Computed values

At the r2SCAN+U level, LaCuO3 [Cmme] shows a bulk modulus B of 122 GPa.

According to r²SCAN, a famatinite Cu3SbS4(110) slab has a γ_surf of 0.34 J m-2.

According to PBEsol, Ni2ZnIn [Fm-3m] has a mean atomic volume of 13.2 Å³ per atom.

According to Boltzmann equation in r2SCAN, ZnBe7O8 [Cmc21] (temperature: 300) has a directionally averaged lattice contribution to the thermal conductivity at 300 K (DFT, r2SCAN) of 40.4 W/(m K), a 300 K lattice thermal conductivity (LTC) in the lowest-κ direction from r2SCAN Boltzmann transport calculations of 29.85 W/(m K), an anisotropy factor κ_lat(max)/κ_lat(min) at T = 300 K from the BTE with the r2SCAN meta-GGA of 1.99, a r2SCAN BTE mode-averaged phonon linewidth normalized by frequency at 300 K of 0.39 % and a ratio of coherence conductivity κ_c to total lattice thermal conductivity κ_L at 300 K (BTE with the r2SCAN functional) of 2.35 %.

According to r²SCAN, SrY5P2S4 [P-3m1] has a transparency bandwidth above the lowest plasmon energy of 0.46 eV, a width of the photon-energy interval showing hyperbolic behaviour of 0.10 eV, a C* value in CIELAB colour space of 32, a lightness index L* of 34, an a* (CIE 1976 L*a*b*) of 22 and a CIELAB yellow-blue coordinate b* of -24.

At the r²SCAN level, Cr3Al2Ge4 [Fdd2] shows a highest magnetic moment on any atom of 2.61 μB, a saturation magnetisation μ_0M_s of 0.00 T and a magnitude of the spin polarization at the Fermi level of 0.00 %.

At the r2SCAN+rVV10 level, a Cu2VTe2(01-11) slab [P-3m1] (remark: may be polar) shows a γ_surf of 0.57 J m-2.

Measurements on Y2Cu2O5 (Pnma) find a volume of 13.77 Å³/atom (diffraction). At the r2SCAN+U level, Y2Cu2O5 [Pnma] shows a mean atomic volume of 13.8 Å³ per atom.

At the r²SCAN level, a Pb2SnGeTe4(102) slab [P1] shows a γ_surf of 0.22 J m-2.

According to r²SCAN, MgHfO2F2 [Cmmm] has a rigidity modulus of 73 GPa and a modulus of elasticity of 187 GPa.

At the anisotropic Eliashberg theory in PBEsol level, Li2Pd2H3 [Cmmm] shows a T_c (aniso. Eliashberg) of 3.6 K.

According to r2SCAN+rVV10, zeta-Nb2O5 has a net spin moment of 0.00 μB per atom.

In the lab, AlN (P63mc) shows a volume of 10.43 Å³/atom (diffraction). At the r²SCAN level, AlN [Pbam] shows a mean atomic volume of 10.5 Å³ per atom.

At the r²SCAN level, Rb2TiAs2 [Ibam] (gap: own, wavelength: 589, thickness: 500) shows a computed Kane energy at the minimum direct band gap of 0.00 eV.

At the G0W0 with spin-orbit coupling level, RbPbNb3WO12 [R3m] shows a computed E_g of 3.73 eV.

According to r2SCAN, without spin-orbit coupling, over all directions, PbCd2TiO6 [R3] has an electron effective mass of 0.34 m₀.

According to r2SCANh, Bi3AlO6 [Cmc21] has a computed lowest direct bandgap of 4.11 eV, a computed band gap with SOC of 3.22 eV, a ρ of 8.22 g/cc and a formation energy with respect to competing phases of 95 meV per atom.

According to r²SCAN, YMgHf2N4 [Imma] has a net spin moment of 0.00 μB per atom.

According to r²SCAN, Ba4Zn4Sn19 [I-43m] has a formation energy per atom of -0.33 eV per atom.

According to phonons alone in r2SCAN, at 300 K, Ni3PdZn4 [P4/mmm] has a r2SCAN electron mean free path at 300 K of 23.9 nm.

According to time-dependent r2SCAN, Tc7Ir [P-6m2] has an energy of the dominant peak in the electron energy-loss spectrum from time-dependent DFT of 28.7 eV.

According to r²SCAN, Dy2O2Se [P-3m1] has a rigidity modulus of 70 GPa and a modulus of elasticity of 176 GPa.

At the r²SCAN level, a BaHg5(10-11) slab [P6/mmm] shows a work function φ of 3.48 eV.

According to r2SCANh, YMg3Al5C6 [Cm] has a net spin moment of 0.00 μB per atom.